Calculated properties

K₂VMnF₆ (Fm3̄m, cubic) was studied in DFT (r2SCAN) (remark: without LO-TO splitting), where its highest phonon wavenumber at q = 0 (without LO–TO splitting) equals 528 cm^-1.

CsInSe₂ (I4̄m2, tetragonal) (same cell size and shape as CsInTe₂) was studied in DFT (r2SCAN) (remark: without LO-TO splitting), where its highest phonon wavenumber at q = 0 (without LO–TO splitting) equals 186 cm^-1.

Hf₅Pt₃ (P4̄m2, tetragonal) (uniaxial strain ∥ [001]: +2%) was studied in PET-MAD-S 1.6 (machine-learned potential) (remark: without LO-TO splitting), where its highest phonon wavenumber at q = 0 (without LO–TO splitting) equals 227 cm^-1.

Within DFT (r2SCAN), CdGePSb (I2₁2₁2₁, orthorhombic) (same cell size and shape as CdGePAs) (remark: without LO-TO splitting) is found to have a highest phonon wavenumber at q = 0 (without LO–TO splitting) of 391 cm^-1.

Within DFT (PBEsol), TiTaAl₂ (Cmmm, orthorhombic) (remark: without LO-TO splitting) is found to have a highest phonon wavenumber at q = 0 (without LO–TO splitting) of 337 cm^-1.

Within DFT (r2SCAN), Ba₂RuInO₆ (Fm3̄m, cubic) (biaxial ε_∥ = +1%, (111) plane) (remark: not the ground state; without LO-TO splitting) is found to have a highest phonon wavenumber at q = 0 (without LO–TO splitting) of 747 cm^-1.

TaNb₅ (Cmmm, orthorhombic) (same cell size and shape as TaMo₅) was studied in DFT (r2SCAN) (remark: without LO-TO splitting), where its highest phonon wavenumber at q = 0 (without LO–TO splitting) equals 241 cm^-1.

Within DFT (PBEsol), AgCu5 (P4/mmm) (+0.75% uniaxial strain along [110]) (remark: without LO-TO splitting) is found to have a highest phonon wavenumber at q = 0 (without LO–TO splitting) of 251 cm^-1.

GaAl₂N₃ (Imm2, orthorhombic) was studied in DFT (r2SCAN) (remark: without LO-TO splitting), where its highest phonon wavenumber at q = 0 (without LO–TO splitting) equals 729 cm^-1.

BaCdLa2O5 (Immm) was studied in r2SCAN+D3(BJ)-ATM (remark: without LO-TO splitting), where its highest phonon wavenumber at q = 0 (without LO–TO splitting) equals 762 cm^-1.

Within DFT-LDA, NbRuRhGa (F4̄3m, cubic) (remark: without LO-TO splitting) is found to have a highest phonon wavenumber at q = 0 (without LO–TO splitting) of 193 cm^-1.

rock salt calcia (biaxial ε_∥ = +2%, (110) plane) was studied in BLYP+D3 (remark: without LO-TO splitting), where its highest phonon wavenumber at q = 0 (without LO–TO splitting) equals 280 cm^-1. In experiments on unstrained CaO (Fm-3m), the highest zone-centre phonon is 295 cm⁻¹ (infrared dielectric response).

Within hybrid DFT (HSE06), Cu₂NbAs₂ (P3̄m1, trigonal) (remark: without LO-TO splitting) is found to have a highest phonon wavenumber at q = 0 (without LO–TO splitting) of 234 cm^-1.

L12 ZrRh₃ (biaxial ε_∥ = +3.6%, (111) plane) was studied in DFT-LDA (remark: without LO-TO splitting), where its highest phonon wavenumber at q = 0 (without LO–TO splitting) equals 214 cm^-1.

Within DFT (r2SCAN), SrPtCuZn (R3m) (+2.4% uniaxial strain along [1-100], other dimensions held) (remark: without LO-TO splitting) is found to have a highest phonon wavenumber at q = 0 (without LO–TO splitting) of 213 cm^-1.

Au₂SnSb (R3̄m, rhombohedral) was studied in DFT (r2SCAN) (remark: without LO-TO splitting), where its highest phonon wavenumber at q = 0 (without LO–TO splitting) equals 113 cm^-1.

Within hybrid DFT (HSE06), Cs2BaMnBr6 (P-3m1) (remark: without LO-TO splitting) is found to have a highest phonon wavenumber at q = 0 (without LO–TO splitting) of 177 cm^-1.

IrPSe (Pmn2₁, orthorhombic) was studied in PET-OMat-S+D3(BJ) (machine-learned potential) (remark: without LO-TO splitting), where its highest phonon wavenumber at q = 0 (without LO–TO splitting) equals 464 cm^-1.

TiCoGe (P6̄2m, hexagonal) (biaxial ε_∥ = +3.6%, (0001) plane) was studied in DFT (PBEsol) (remark: without LO-TO splitting), where its highest phonon wavenumber at q = 0 (without LO–TO splitting) equals 305 cm^-1.

Be₂Hg₂ZnS₅ (I4̄m2, tetragonal) (uniaxial strain ∥ [110]: -1.2%) was studied in DFT (PBEsol) (remark: without LO-TO splitting), where its highest phonon wavenumber at q = 0 (without LO–TO splitting) equals 567 cm^-1.

NO2 (Im-3) was studied in DFT-LDA (remark: without LO-TO splitting), where its highest phonon wavenumber at q = 0 (without LO–TO splitting) equals 1811 cm^-1. Experimentally, it has a highest zone-centre phonon of 1724 cm⁻¹ (Raman).

ordered Sn₀.₇₅Si₀.₂₅O₂ (Cmmm, orthorhombic) was studied in DFT (PBEsol) (remark: without LO-TO splitting), where its highest phonon wavenumber at q = 0 (without LO–TO splitting) equals 781 cm^-1.

Within r2SCAN+D3(BJ)-ATM, KRhSe₂ (P3̄m1, trigonal) (remark: without LO-TO splitting) is found to have a highest phonon wavenumber at q = 0 (without LO–TO splitting) of 235 cm^-1.

Within MACE-MPA-0 (machine-learned potential), YMn₂Zn (R3m, rhombohedral) (remark: without LO-TO splitting) is found to have a highest phonon wavenumber at q = 0 (without LO–TO splitting) of 230 cm^-1.

ordered Mg₀.₃₇₅Hg₀.₁₂₅Zn₀.₅Se (P3m1, trigonal) was studied in PET-MAD-S 1.6 (machine-learned potential) (remark: without LO-TO splitting), where its highest phonon wavenumber at q = 0 (without LO–TO splitting) equals 328 cm^-1.

Within PET-OMat-S (machine-learned potential), Sr₂Cd₃O₅ (Immm, orthorhombic) (same cell size and shape as Sr₂Zn₃O₅) (remark: without LO-TO splitting) is found to have a highest phonon wavenumber at q = 0 (without LO–TO splitting) of 771 cm^-1.

Rb₂Ag₂TiSe₄ (C222, orthorhombic) (same cell size and shape as K₂Ag₂TiSe₄) was studied in DFT (PBEsol) (remark: without LO-TO splitting), where its highest phonon wavenumber at q = 0 (without LO–TO splitting) equals 327 cm^-1.

Within DFT (PBEsol), calcium disulfide (Cmcm, orthorhombic) (remark: without LO-TO splitting) is found to have a highest phonon wavenumber at q = 0 (without LO–TO splitting) of 455 cm^-1.

YZrP₂ (R3̄m, rhombohedral) was studied in optB88-vdW (remark: without LO-TO splitting), where its highest phonon wavenumber at q = 0 (without LO–TO splitting) equals 343 cm^-1.

Ba₂MgB₂O₆ (R3̄m, rhombohedral) was studied in DFT (r2SCAN) (remark: without LO-TO splitting), where its highest phonon wavenumber at q = 0 (without LO–TO splitting) equals 1229 cm^-1.

VPd (Pmma, orthorhombic) (uniaxial strain ∥ [100]: +0.75%) was studied in hybrid DFT (HSE06) (remark: without LO-TO splitting), where its highest phonon wavenumber at q = 0 (without LO–TO splitting) equals 231 cm^-1.

Within PET-OMat-S+D3(BJ) (machine-learned potential), GaAl4N5 (I4/m) (remark: without LO-TO splitting) is found to have a highest phonon wavenumber at q = 0 (without LO–TO splitting) of 696 cm^-1.